Simulation summary

When SnSi3 (R3m) is calculated with PET-MAD-S 1.6 (machine-learned potential), the average volume per atom is 23.6 Å³ per atom.
When Ti2AgAl (P3m1) is calculated with DFT (PBE), the mean Fermi speed is 2.574 10⁵ m/s.
We ran mBJ on cadmium telluride (under biaxial strain of +1.5% in the (001) plane, other dimensions fixed) and found that its average electron effective mass is 0.14 m_e. Experiment gives unstrained CdTe (F-43m) an electron mass of 0.11 m_e (298 K).
When HfZr3N4 (Pm-3m) is calculated with DFT (PBE) (remark: doubtful: it includes the strain energy of another functional's geometry), the formation energy from the elements is -1.85 eV/atom.
When KYS2 (R-3m) is calculated with DFT-LDA, the average volume per atom is 24.0 Å³ per atom. Experimentally, it has a volume of 25.54 Å³/atom (293 K, diffraction).
We ran DFT (PBEsol) on zinc-blende SiGe (under 1.5 GPa) and found that its hole effective mass mh* harmonically averaged over directions is 0.151 m_e.
When CsSnAs (P63mc) is calculated with DFT (PBEsol), the Debye temperature from elastic constants is 177.7 K.
We ran PET-OMAD-S (machine-learned potential) on A15 V3Ge and found that its aggregate compressional wave velocity VP is 6.103 km/s, its transverse wave speed cT in a polycrystalline solid is 3.129 km/s and its Debye temperature from elastic constants is 443.8 K. Experimentally, V3Ge (Pm-3n) has a Debye temperature of 392 K (calorimetric).
We ran DFT-LDA on LaPb3 (Pm-3m) (remark: doubtful) and found that its mean Fermi speed is 5.100 10⁵ m/s.
We ran DFT (PBEsol) on YNi2Si2 (I4/mmm) and found that its ρ is 5.988 g/cm³, its average nearest-neighbor distance is 2.428 Å, its a-axis length is 3.925 Å, its c-axis lattice parameter is 9.450 Å and its average of the 18 shortest interatomic distances from the Y site is 3.101 Å. Measurements on it find a = 3.959, c = 9.55 Å (diffraction).
When AlB2-type titanium diboride (P6/mmm) is calculated with r2SCAN meta-GGA, the phonon contribution to the basal-plane electrical resistivity at room temperature is 6.396 μΩ cm, the e-ph resistivity at room temperature (I ∥ c) is 8.081 μΩ cm, the λep is 0.126 and the mean free path of electrons at room temperature is 37.45 nm. When it is measured, the resistivity is 9 μΩ cm (C32 hexagonal) and the resistivity is 6.5 μΩ cm (single crystal, along c, 293 K).
When NaYSe2 (R-3m) is calculated with DFT (PBEsol), the a-axis length is 4.086 Å, the c-axis lattice parameter is 20.69 Å, the ρ is 4.494 g/cm³, the average nearest-neighbor distance is 2.884 Å, the shortest Se nearest-neighbour distance is 2.845 Å and the maximum first-shell bond length around selenium is 3.003 Å. In the lab, NaYSe2 (R-3m) shows a = 4.118, c = 20.82 Å (α-NaFeO2 type, hexagonal axes).
When hcp magnesium (P63/mmc) is calculated with r2SCAN meta-GGA, the density of states within about 0.2 eV of the Fermi energy is 0.337 states/eV per atom, the mean Fermi speed is 10.10 10⁵ m/s, the direction-averaged Drude plasma frequency is 7.347 eV, the basal-plane Drude plasma energy ħω_p is 7.150 eV, the c-axis Drude plasma frequency is 7.725 eV and the ρ0λ averaged over transport directions is 10.63 10⁻¹⁶ Ω m².
When CsCl-type MgAg is calculated with r2SCAN meta-GGA, the average volume per atom is 18.0 Å³ per atom. In the lab, it shows a volume of 18.16 Å³/atom (diffraction).
We ran AM05 on Cd2SSe (P-4m2) (uniaxial strain ε = -1% along [001]) and found that its average volume per atom is 26.5 Å³ per atom.
We ran AM05 on cubic boron arsenide and found that its static εr is 9.9.
We ran DFT (PBEsol) on Rb2ClF (P4/mmm) and found that its G_Hill is 10.16 GPa, its VRH Young's modulus is 25.98 GPa, its maximum zone-centre phonon frequency ω_max of the modelled cell is 173.8 cm^-1, its Hill-averaged Poisson ratio is 0.279, its aggregate compressional wave velocity VP is 3.246 km/s and its transverse wave speed cT in a polycrystalline solid is 1.798 km/s.
We ran WC on zinc-blende ZnS (F-43m) (+1.5% biaxial strain parallel to (001)) and found that its hole effective mass mh* harmonically averaged over directions is 0.373 m_e. Measurements on unstrained ZnS (zincblende, F-43m) find a hole mass of 0.59 m_e (300 K).
We ran AM05 on NbRuNiAl (P4mm) and found that its density of states within about 0.2 eV of the Fermi energy is 0.860 states/eV per atom and its mean Fermi speed is 3.450 10⁵ m/s.
We ran optB88-vdW on hcp Re (P63/mmc) (at 2.5 GPa) (remark: doubtful) and found that its mean Fermi speed is 5.106 10⁵ m/s.
When fcc hafnium is calculated with DFT (PBEsol), the density of states within about 0.2 eV of the Fermi energy is 1.426 states/eV per atom, the mean Fermi speed is 4.779 10⁵ m/s, the direction-averaged Drude plasma frequency is 6.603 eV and the ρ0λ averaged over transport directions is 5.892 10⁻¹⁶ Ω m².
When WV2Ru (Fm-3m) is calculated with PET-OMAD-S (machine-learned potential), the aggregate compressional wave velocity VP is 5.866 km/s, the transverse wave speed cT in a polycrystalline solid is 3.171 km/s and the Debye temperature from elastic constants is 441.2 K.
When ZrRuN (P4/nmm) (with the lattice vectors of ZrWN) is calculated with DFT (PBEsol), the net magnetization is 0.14 Bohr magnetons per atom.
We ran DFT (PBEsol) on TiAg (P4/nmm) and found that its formation energy from the elements is -0.08 eV/atom. In the lab, it shows a formation enthalpy of -3.199 kJ/mol (powder, direct synthesis calorimetry).
When MgLi2 (Fd-3m) is calculated with DFT (PBEsol), the average volume per atom is 19.7 Å³ per atom.
We ran DFT (PBEsol) on CsHgBr3 (Pm-3m) (with the lattice vectors of CsCdBr3) (remark: doubtful) and found that its density of states within about 0.2 eV of the Fermi energy is 0.153 states/eV per atom.
When B2AlPSb2 (I-4m2) is calculated with PET-OMat-S (machine-learned potential), the bulk modulus K is 85 GPa.
We ran DFT (PBEsol) on beryllium telluride (F-43m) and found that its bulk modulus K is 60 GPa. In experiments on it, the bulk modulus is 66.8 GPa (zinc blende (B3), powder, 300 K).
We ran PET-OMat-S (machine-learned potential) on HfSiC2 (R3m) (remark: without LO-TO splitting) and found that its maximum zone-center phonon frequency (no LO-TO splitting) is 762 cm^-1.
We ran GW (G0W0 from PBEsol) on 3C-silicon carbide (F-43m) and found that its calculated smallest valence-to-conduction band gap at the same k-point is 5.614 eV. Experiment gives it a smallest direct gap of 6.0 eV (cubic, 300 K).
When ZrNb2C3 (P-3m1) is calculated with r2SCAN meta-GGA, the average volume per atom is 11.8 Å³ per atom.
We ran DFT (PBE) on antifluorite rubidium sulfide (uniaxial strain ε = +1.5% along [001]) (remark: doubtful) and found that its hole effective mass mh* harmonically averaged over directions is 2.696 m_e.